Br3Rb2Tl (space group Immm, No. 71), using the K2TlBr3 cell parameters by mBEEF -> calculated energy band gap 4.29 eV
Hg2Pb5Se2Te5 (space group R3m, No. 160) by DFT (r2SCAN) -> calculated energy band gap 0.15 eV
Co2GaNi2Sb (space group P-6m2, No. 187) by DFT-PBEsol -> calculated energy band gap 0.00 eV
FeLiMgO3 (space group Imm2, No. 44), under uniaxial strain of +1.5% in the [001] direction by DD-RSH-CAM -> calculated energy band gap 5.29 eV
Co3Ni2Pd2 (space group C2/m, No. 12) by HSE12s -> calculated energy band gap 0.00 eV
AuSnBi (space group R-3m) by hybrid DFT (HSE06) -> calculated energy band gap 0.00 eV
GaO6Y3 (space group Cmc21, No. 36), under uniaxial strain of +1.6% in the [100] direction by hybrid DFT (HSE06) -> calculated energy band gap 5.36 eV; vs experimental value: unstrained GaO6Y3 (Cmc21): band gap 5.49 eV (powder, UV-visible absorption)
Ca2N3Nb (space group C2/c, No. 15) by DFT-PBEsol -> calculated energy band gap 2.27 eV